Formula, Space group, Theory, Remark, Result, measured
Ba8Sr23TiO32, Pmmm, PBE0, the magnetic order is undecided, largest site-resolved magnetic moment 1.36 μ_B; J_s 0.02 T, -
CeNp3O8, Cmmm, r2SCAN, -, largest site-resolved magnetic moment 2.66 μ_B; J_s 0.66 T; FM stabilisation energy against the most favourable competing order 7 meV per magnetic atom, -
CaNi3RhC, P6/mmm, r²SCAN+rVV10, the magnetic order is undecided, largest site-resolved magnetic moment 0.40 μ_B; J_s 0.00 T; unsigned degree of spin polarisation at E_F 0.00 %; FM stabilisation energy against the most favourable competing order -4 meV per magnetic atom, -
FeSn(BO3)2, R-3, r²SCAN+U, -, largest site-resolved magnetic moment 3.52 μ_B; J_s 0.00 T; FM stabilisation energy against the most favourable competing order -1 meV per magnetic atom, -
MnCoAs, Pnma, r2SCAN, -, largest site-resolved magnetic moment 3.69 μ_B; J_s 0.90 T; unsigned degree of spin polarisation at E_F 7 %; FM stabilisation energy against the most favourable competing order 31 meV per magnetic atom, -
Cr3Al, P4/mmm, r2SCAN, -, largest site-resolved magnetic moment 2.55 μ_B; J_s 0.64 T; unsigned degree of spin polarisation at E_F 79 %, -
CeRhCd2, Cmcm, r2SCAN, -, largest site-resolved magnetic moment 0.56 μ_B; J_s 0.00 T; unsigned degree of spin polarisation at E_F 0.00 %; FM stabilisation energy against the most favourable competing order -5 meV per magnetic atom, -
CaLa4N4, I4/m, PBEsol, the magnetic order is undecided, largest site-resolved magnetic moment 0.06 μ_B; J_s 0.07 T; unsigned degree of spin polarisation at E_F 10 %, -
Be8MnAl7Si8N24, P1, r2SCAN, the magnetic order is undecided, largest site-resolved magnetic moment 3.22 μ_B; J_s 0.11 T; FM stabilisation energy against the most favourable competing order 0.0 meV per magnetic atom, -
MnWN2, Pbcm, r2SCAN, -, largest site-resolved magnetic moment 3.86 μ_B; J_s 0.00 T; FM stabilisation energy against the most favourable competing order -294 meV per magnetic atom, -
Ag32Sn7MoSe32, Cm, r²SCAN+rVV10, the magnetic order is undecided, largest site-resolved magnetic moment 1.24 μ_B; J_s 0.01 T; FM stabilisation energy against the most favourable competing order 0.0 meV per magnetic atom, -
Ba2V5O9, P4/mmm, r2SCAN, the magnetic order is undecided, largest site-resolved magnetic moment 0.90 μ_B; J_s 0.00 T; unsigned degree of spin polarisation at E_F 12 %, -
L12 La3In, Pm-3m, r2SCAN, the magnetic order is undecided, largest site-resolved magnetic moment 0.21 μ_B; J_s 0.08 T; unsigned degree of spin polarisation at E_F 16 %; FM stabilisation energy against the most favourable competing order 1 meV per magnetic atom, -
Sr2FeTaO6, P21/c, r2SCAN, -, largest site-resolved magnetic moment 3.94 μ_B; J_s 0.00 T; FM stabilisation energy against the most favourable competing order -31 meV per magnetic atom, -
Zr3Ir, I-42m, r2SCAN, -, largest site-resolved magnetic moment 0.14 μ_B; J_s 0.03 T; unsigned degree of spin polarisation at E_F 8 %; FM stabilisation energy against the most favourable competing order 5 meV per magnetic atom, -
Cd11Zn4NbTe16, Fmm2, r²SCAN+rVV10, the magnetic order is undecided, largest site-resolved magnetic moment 1.83 μ_B; J_s 0.03 T; FM stabilisation energy against the most favourable competing order 0.0 meV per magnetic atom, -
Zn15PdO16, P1, r2SCAN, the magnetic order is undecided, largest site-resolved magnetic moment 1.12 μ_B; J_s 0.06 T; FM stabilisation energy against the most favourable competing order 0.0 meV per magnetic atom, -
CuV6O15, P1, r2SCAN, the magnetic order is undecided, largest site-resolved magnetic moment 0.21 μ_B; J_s 0.01 T; unsigned degree of spin polarisation at E_F 47 %; FM stabilisation energy against the most favourable competing order 0.0 meV per magnetic atom, -
Ti3Cr2Ge3, P63/mcm, r2SCAN, -, largest site-resolved magnetic moment 2.58 μ_B; J_s 0.00 T; unsigned degree of spin polarisation at E_F 0.00 %; FM stabilisation energy against the most favourable competing order -210 meV per magnetic atom, -
La3Ir3O11, Pn-3, r2SCAN, the magnetic order is undecided, largest site-resolved magnetic moment 0.49 μ_B; J_s 0.00 T; unsigned degree of spin polarisation at E_F 0.00 %; FM stabilisation energy against the most favourable competing order -25 meV per magnetic atom, -
GdF3, Fm-3m, r2SCAN, the magnetic order is undecided, largest site-resolved magnetic moment 6.91 μ_B; J_s 1.86 T; FM stabilisation energy against the most favourable competing order 0.0 meV per magnetic atom, "GdF3 (Pnma): saturation moment per atom = 1.75 μB (powder, 2 K, VSM magnetometry)"
FeTaSe3, P21/m, r²SCAN+rVV10, -, largest site-resolved magnetic moment 2.70 μ_B; J_s 0.00 T; unsigned degree of spin polarisation at E_F 0.00 %; FM stabilisation energy against the most favourable competing order -140 meV per magnetic atom, -
Cu16Mg8RhGe7Te32, I-42m, r²SCAN+rVV10, the magnetic order is undecided, largest site-resolved magnetic moment 0.44 μ_B; J_s 0.01 T; FM stabilisation energy against the most favourable competing order 0.0 meV per magnetic atom, -
Ba2MnI6, P21/c, r²SCAN+U+rVV10, -, largest site-resolved magnetic moment 4.61 μ_B; J_s 0.00 T; FM stabilisation energy against the most favourable competing order -1 meV per magnetic atom, -
TlVCl3, P63/mmc, r²SCAN+rVV10, -, largest site-resolved magnetic moment 2.35 μ_B; J_s 0.00 T; FM stabilisation energy against the most favourable competing order -172 meV per magnetic atom, -
Dy3U2Ru4, I4/mmm, r2SCAN, 4f moments left out, largest site-resolved magnetic moment 1.21 μ_B; J_s 0.15 T; unsigned degree of spin polarisation at E_F 47 %; FM stabilisation energy against the most favourable competing order 5 meV per magnetic atom, -
Bi2FeGaO6, R3, r²SCAN+U, -, largest site-resolved magnetic moment 3.93 μ_B; J_s 0.00 T; FM stabilisation energy against the most favourable competing order -17 meV per magnetic atom, -
Na12Co4(CO3)4(PO4)3(SeO4), P1, r²SCAN+U, the magnetic order is undecided, largest site-resolved magnetic moment 2.61 μ_B; J_s 0.10 T; FM stabilisation energy against the most favourable competing order -10 meV per magnetic atom, -
SmCrTeO6, P-31c, r²SCAN+U, 4f moments left out, largest site-resolved magnetic moment 2.43 μ_B; J_s 0.00 T; FM stabilisation energy against the most favourable competing order -5 meV per magnetic atom, -
Hf15RuO32, P1, r2SCAN, the magnetic order is undecided, largest site-resolved magnetic moment 1.12 μ_B; J_s 0.04 T; FM stabilisation energy against the most favourable competing order 0.0 meV per magnetic atom, -
VZnAl2, P4/mmm, r2SCAN, -, largest site-resolved magnetic moment 1.66 μ_B; J_s 0.00 T; unsigned degree of spin polarisation at E_F 0.00 %; FM stabilisation energy against the most favourable competing order -37 meV per magnetic atom, -
Ti5Pt, Cmmm, r2SCAN, -, largest site-resolved magnetic moment 1.03 μ_B; J_s 0.00 T; unsigned degree of spin polarisation at E_F 0.00 %; FM stabilisation energy against the most favourable competing order -64 meV per magnetic atom, -